crystal	symmetry	system	method	result	lab value
AuSbO4	I-4	-	DFT-LDA	calculated minimum direct band gap 1.988 eV	-
Al$_4$SiGe$_3$P$_4$	Cm	-1% biaxial strain in the (001) plane	GGA-PBEsol	calculated minimum direct band gap 0.725 eV	-
Cs$_2$NaInI$_4$	P2/m	-	r2SCANh	calculated minimum direct band gap 3.708 eV	-
Sc$_2$InGaN$_4$	Amm2	-1.2% uniaxial strain along [100]	PBE0	calculated minimum direct band gap 3.820 eV	-
LiZnN	F$\bar{4}$3m	+1% uniaxial strain along [111]	HSE06@PBE	calculated minimum direct band gap 1.882 eV	unstrained LiZnN (F-43m): band gap = 1.91 eV (at an unstated temperature)
ThTeF2	Pmmn	-2.4% uniaxial strain along [001], other dimensions held	r²SCAN	calculated minimum direct band gap 1.767 eV	-
MgHfF$_6$	Fm$\bar{3}$m	-	r2SCAN0	calculated minimum direct band gap 10.97 eV	-
AgCa$_2$GaSe$_4$	I$\bar{4}$2m	-	GW (G0W0@HSE06)	calculated minimum direct band gap 3.166 eV	-
K$_2$CdSnS$_4$	I$\bar{4}$2m	at 4.5 GPa	DFT-LDA	calculated minimum direct band gap 2.239 eV	-
Sr$_4$MgO$_5$	I4/mmm	-	r²SCAN	calculated minimum direct band gap 3.701 eV	-
AgTlSe	Pnma	-	LAK	calculated minimum direct band gap 1.143 eV	-
KRb3Cl4F4	Amm2	+5.4% shear strain between [001] and [100]	HSE	calculated minimum direct band gap 4.784 eV; E$_{strain}$ 0.648 meV/atom; τ$_{shear}$ 0.155 GPa	-
Ca$_4$Si$_2$Se$_7$S	Pm	+1.6% biaxial strain in the (100) plane, other dimensions held	HSE	calculated minimum direct band gap 3.362 eV	-
GaAlS$_2$Se	Cm	-	r2SCAN+D3(BJ)-ATM	calculated minimum direct band gap 2.539 eV	-
1T-HfS$_2$	-	-	r2SCAN+D3(BJ)	calculated minimum direct band gap 2.234 eV	-
elpasolite Cs2NaYF6	Fm-3m	-	HSE12	calculated minimum direct band gap 9.732 eV	-